First-principles data

compound & space group & system & experimental value & theory & cell volume per atom [Å^3/atom] \\
\hline
ZrHfGeSiO$_{8}$ & #82 & -1.6% uniaxial deformation along [001] & - & PET-MAD-S 1.6 (machine-learned potential) & 10.0 \\
velikite (SnHgCu$_{2}$S$_{4}$) & - & - & - & SevenNet-0 (machine-learned potential) & 22.0 \\
Bi6TeSe5 & P3m1 & -1.5% biaxial strain in the (0001) plane & - & PBE+D3 & 30.4 \\
AlTaO4 & Cmmm & at 9 GPa & AlTaO4 (C2/m) at ambient pressure: volume = 11.73 Å³/atom (diffraction) & LDA & 9.8 \\
HfZrWMo3 & R3m & - & - & PBEsol & 17.8 \\
Zn$_{5}$CuO$_{6}$ & #156 & - & - & SevenNet-0 (machine-learned potential) & 12.3 \\
GaAlY$_{6}$N$_{8}$ & #12 & - & - & PBE & 13.3 \\
TiGa$_{2}$O$_{5}$ & #15 & -0.8% uniaxial deformation along [010] & - & GFN1-xTB (tight binding) & 10.0 \\
omeiite (OsAs2) & Pnnm & - & volume = 16.66 Å³/atom (298 K, diffraction) & r2SCAN & 17.0 \\
Al$_{3}$Ga$_{4}$PAs$_{6}$ & #160 & P = 1.5 GPa & - & CHGNet 0.3.0 (machine-learned potential) & 22.4 \\
SnMgAs$_{2}$ & #160 & -3% uniaxial deformation along [0001] & - & PBE & 28.1 \\
Al$_{5}$CuW$_{2}$ & #123 & -1.6% isotropic strain within the (110) plane & - & PET-MAD-S 1.6 (machine-learned potential) & 14.1 \\
Pt$_{2}$Hf$_{2}$SSe$_{7}$ & #156 & +0.75% isotropic strain within the (0001) plane & - & PBE+D3(BJ) & 22.4 \\
BiCdBaF & #129 & - & - & PET-MAD-S 1.6 (machine-learned potential) & 27.0 \\
TaZrC$_{2}$ & #25 & -1.5% isotropic strain within the (001) plane & - & PBEsol & 11.5 \\
Ruddlesden-Popper Ba2SnO4 & I4/mmm & -1.5% biaxial strain in the (110) plane & unstrained Ba2SnO4 (I4/mmm): volume = 16.17 Å³/atom (diffraction) & BLYP & 17.6 \\
Ta2NbP3 & P-62c & - & - & PBEsol & 17.5 \\
In4P3As & Pmm2 & - & - & GFN1-xTB (tight binding) & 26.9 \\
ordered Si$_{1.5}$Ge$_{0.5}$C & #156 & P = 5 GPa & - & r2SCAN & 12.6 \\
ZrHf$_{2}$Se$_{3}$Te$_{3}$ & #156 & -0.5% isotropic strain within the (0001) plane & - & PBE+D3(BJ) & 26.4 \\
NdOI & #129 & P = 2 GPa & - & MACE-MPA-0+D3(BJ) (machine-learned potential) & 23.1 \\
RuSe2 & Pnnm & - & RuSe2 (Pa-3): volume = 17.41 Å³/atom (diffraction) & PBEsol & 18.0 \\
Bi2FeAlO6 & C2/m & - & - & MACE-MPA-0 (machine-learned potential) & 12.2 \\
Mo$_{2}$W$_{3}$Ta & #38 & - & - & PET-OMat-S (machine-learned potential) & 16.3 \\